Simulation summary

| formula | symmetry | case | functional | remark | result | experimental value |
|---|---|---|---|---|---|---|
| Ba₃Mn₂O₈ (barium hypomanganate) | R3̄m, rhombohedral | - | r2SCAN | - | mass density 5.34 g/cm^3; energy relative to competing phases -62 meV/atom; E_coh 5.28 eV per atom | density = 5.25 g/cm³ |
| ordered ScSe₀.₅S₀.₅ | R3m, rhombohedral | (011̄5) surface | r2SCAN | - | E_surf 0.82 J m⁻² | - |
| BiAlTeO₆ | P312, trigonal | - | r2SCAN | - | mass density 6.81 g/cm^3; energy relative to competing phases -12 meV/atom; E_coh 4.63 eV per atom | - |
| Ti₃Ru | Immm, orthorhombic | (0 1 1) surface | r2SCAN | - | E_surf 2.29 J m⁻² | - |
| Pr₅Sn₃ | P6₃/mcm, hexagonal | - | r2SCAN | - | formation enthalpy -0.81 eV per atom | - |
| Na4ReN3 | Cc | - | r2SCAN | - | formation enthalpy -0.43 eV per atom | - |
| Zr₂Co₅AlB₂ | P4/mbm, tetragonal | - | r2SCAN | - | max. atomic moment 0.63 Bohr magnetons; saturation magnetization 0.16 T; magnitude of the spin polarisation of the Fermi-level density of states 65 %; energy of the lowest non-ferromagnetic order relative to the ferromagnetic state 5 meV per magnetic atom | - |
| C4N4S3 | Pbcn | (110) surface | r2SCAN+rVV10 | - | ionization energy 6.57 eV | - |
| CaAl₂O₄ (calcium monoaluminate) | P2₁/m, monoclinic | (0 1 0) surface | r2SCAN | - | E_surf 1.10 J m⁻² | - |
| Zn5TeSe4 | I-4 | - | r2SCAN+rVV10 | - | formation enthalpy -0.76 eV per atom | - |
| Fe₆CoSi | P4/mmm, tetragonal | - | r2SCAN | - | volume per atom 11.4 Å³/atom | - |
| Fe₃Sn | Pm3̄m, cubic | double counting: fixed, bands: r2scan, kelvin: 600 | r2SCAN+DMFT at 600 K with a fixed double counting | - | percentage of magnetic-ion-derived states at the poorer edge of the DMFT gap E_g, reported as 0 if E_g is zero or set by a wide band 0.00 %; DMFT lasting moment m averaged over the Fe sites 1.91 Bohr magnetons | - |
| Ta₃AlC₂ | P6₃/mmc, hexagonal | - | r2SCAN | - | volume per atom 13.2 Å³/atom | volume = 13.32 Å³/atom (293 K, diffraction) |
| LiAl₅S₈ | F4̄3m, cubic | - | AFQMC on cohesion (with the RPA's size correction) | - | auxiliary-field QMC cohesive energy E_coh 4.51 eV per atom; fraction of the cohesive energy due to electron correlation 35.9 % | - |
| alpha-copper(II) orthovanadate | P1̄, triclinic | - | r2SCAN+U+rVV10 | - | volume per atom 11.7 Å³/atom | volume = 11.98 Å³/atom (diffraction) |
| V₈Cr | I4/mmm, tetragonal | - | r2SCAN | - | formation enthalpy 0.01 eV per atom | - |
| Sr₃P₁₄ | P2₁/c, monoclinic | - | r2SCAN | - | volume per atom 23.8 Å³/atom | - |
| Pt₃In₂ | P6₃/mmc, hexagonal | - | r2SCAN | - | mass density 14.35 g/cm^3; energy relative to competing phases -34 meV/atom; E_coh 4.95 eV per atom; Fermi-level density of states 0.14 per eV per atom | - |
| SrNi₄Sn₂ | I4/mcm, tetragonal | - | r2SCAN | - | mass density 7.84 g/cm^3; energy relative to competing phases 17 meV/atom; E_coh 4.13 eV per atom; Fermi-level density of states 0.66 per eV per atom | - |
| BiCoO₃ (bismuth cobaltate) | Pnma, orthorhombic | - | r2SCAN+U | - | G 69 GPa; elastic modulus 181 GPa | - |
| Cs₂O (dicesium oxide) | R3̄m, rhombohedral | - | HSE06 | - | formation enthalpy -0.91 eV per atom | formation enthalpy = -345.9 kJ/mol (298 K, thermochemical tables) |
| BaV₄O₉ | P2/c, monoclinic | - | r2SCAN+U | - | mass density 4.79 g/cm^3; energy relative to competing phases 7 meV/atom | - |
| MnFeCo₂ | P4/mmm, tetragonal | - | r2SCAN | - | max. atomic moment 3.12 Bohr magnetons; saturation magnetization 2.30 T; magnitude of the spin polarisation of the Fermi-level density of states 51 %; energy of the lowest non-ferromagnetic order relative to the ferromagnetic state 191 meV per magnetic atom | - |
| CdInAlSe₄ | I4̄, tetragonal | - | r2SCAN | - | mass density 4.83 g/cm^3; energy relative to competing phases -2 meV/atom; E_coh 3.31 eV per atom | - |
| U₃Co₂Ge₇ | Cmmm, orthorhombic | - | r2SCAN | - | volume per atom 18.2 Å³/atom | - |
| ordered In₀.₂₅Al₀.₇₅N | Cm, monoclinic | (0 1 0) surface | r2SCAN | - | E_surf 1.96 J m⁻² | - |
| V2WO8 | Cm | - | r2SCAN+U | - | formation enthalpy -2.24 eV per atom | - |
| Ca2Mg(CO3)3 | P31c | - | r2SCAN | - | G 31 GPa; elastic modulus 84 GPa | - |
| CaTiAs₂ | R3̄m, rhombohedral | - | r2SCAN | - | volume per atom 21.2 Å³/atom | - |
| ScHf₄TaGe₄ | P4/m, tetragonal | - | r2SCAN | - | mass density 11.08 g/cm^3; energy relative to competing phases 39 meV/atom; E_coh 6.01 eV per atom; Fermi-level density of states 0.58 per eV per atom | - |
| ScNi₄Cu | F4̄3m, cubic | - | r2SCAN | the magnetic order is undecided | net magnetization 0.15 μB/atom | - |
| CuCr₂S₄ (copper thiochromite) | Fd3̄m, cubic | (3 1 0) surface | r2SCAN | - | workfunction 5.75 eV | - |